{"compound": "hexagonal La2O2S", "space_group": "#164", "system": "+1.2% uniaxial strain along [0001]", "method": "GGA-PBEsol", "hole mass (harmonic mean over directions) [m_e]": 1.452, "energy relative to the unstrained cell [meV/atom]": 1.006, "uniaxial stress, positive in tension [GPa]": 1.496}
{"compound": "CoPt2Ni", "space_group": "#156", "method": "LAK", "remark": "doubtful: it includes the strain energy of another functional's geometry", "formation energy [eV per atom]": -0.1}
{"compound": "Pt3Ni4Ge3Si", "space_group": "#156", "system": "+1.6% biaxial strain in the (0001) plane", "method": "r²SCAN+rVV10", "calculated band gap [eV]": 0.0}
{"compound": "litharge-type SnO", "method": "DFT-LDA", "calculated smallest direct gap [eV]": 1.959, "measured": "smallest direct gap = 2.27 eV"}
{"compound": "marcasite-type RuAs2", "system": "+3% biaxial strain in the (001) plane, other dimensions held", "method": "GGA-PBE", "mean electron effective mass [electron masses]": 0.79}
{"compound": "ZrCr4N5", "space_group": "#139", "method": "DFT-LDA", "volume [Å³ per atom]": 9}
{"compound": "L12 NiPt3", "method": "DFT-LDA", "elastic Debye temperature [K]": 321.9}
{"compound": "TaSbV2O10", "space_group": "#75", "system": "+0.8% biaxial strain in the (001) plane", "method": "GGA-PBEsol", "energy relative to the unstrained cell [meV/atom]": 0.333, "mean in-plane stress, positive in tension [GPa]": 0.985}
{"compound": "TaZrC2", "space_group": "#166", "system": "on the lattice of TaNbC2", "method": "GGA-PBE", "calculated band gap [eV]": 0.0}
{"compound": "LaTiAl2O6", "space_group": "#155", "method": "GGA-PBE", "volume [Å³ per atom]": 10}
{"compound": "GeSi3", "space_group": "P3m1", "method": "GGA-PBEsol", "volume [Å³ per atom]": 21}
{"compound": "KLaTi2O6", "space_group": "P4/mmm", "method": "DFT-LDA", "lattice constant a [Å]": 3.852, "lattice constant c [Å]": 7.747, "density [g/cm³]": 5.342, "mean distance to the nearest neighbour [Å]": 2.074}
{"compound": "In", "space_group": "P6/mmm", "method": "GGA-PBEsol", "elastic constant C44 [GPa]": -9.88}
{"compound": "Hf2S", "space_group": "P63/mmc", "system": "-1.6% biaxial strain in the (0001) plane", "method": "SevenNet-l3i5 (machine-learned potential)", "energy relative to the unstrained cell [meV/atom]": 5.658, "mean in-plane stress, positive in tension [GPa]": -2.866}
{"compound": "NbSi4C5", "space_group": "I-4m2", "system": "+1% uniaxial strain along [001], other dimensions held", "method": "GGA-PBE", "mean distance to the nearest neighbour [Å]": 1.930, "shortest distance from Nb to its first shell of neighbours [Å]": 2.094, "longest distance from Nb to its first shell of neighbours [Å]": 2.094}
{"compound": "GeSi4C4Sn", "space_group": "#44", "system": "+1% biaxial strain in the (001) plane", "method": "GFN1-xTB (tight binding)", "volume [Å³ per atom]": 13}
{"compound": "ZrSi3C2Ge2", "space_group": "#160", "system": "at 16 GPa", "method": "GGA-PBEsol", "change in volume [%]": -10.11}
{"compound": "CdBe3Te4", "space_group": "#8", "method": "GGA-PBEsol", "mean distance from the Be site to its 4 nearest neighbours [Å]": 2.476}
{"compound": "LiAgGa2O4", "space_group": "#156", "system": "-2.4% uniaxial strain along [0001]", "method": "PET-OMAD-S+D3(BJ) (machine-learned potential)", "volume [Å³ per atom]": 12}
{"compound": "stishovite (SiO2)", "space_group": "P42/mnm", "method": "revTPSS", "volume [Å³ per atom]": 8, "measured": "volume = 7.76 Å³/atom (diffraction)"}
{"compound": "cubic perovskite RbMgF3", "method": "GGA-PBE", "volume [Å³ per atom]": 14}
{"compound": "Pb2ZrTiO6", "space_group": "#87", "method": "MACE-MPA-0 (machine-learned potential)", "lowest optical phonon at the zone centre (negative if imaginary) [cm⁻¹]": -93.73}
{"compound": "AlBiO3", "space_group": "#148", "system": "-1.2% biaxial strain in the (0001) plane", "method": "MACE-MPA-0+D3(BJ) (machine-learned potential)", "lowest optical phonon at the zone centre (negative if imaginary) [cm⁻¹]": 100.1}
{"compound": "Y2ScInN4", "space_group": "I-4m2", "method": "PW91", "calculated band gap [eV]": 0.9}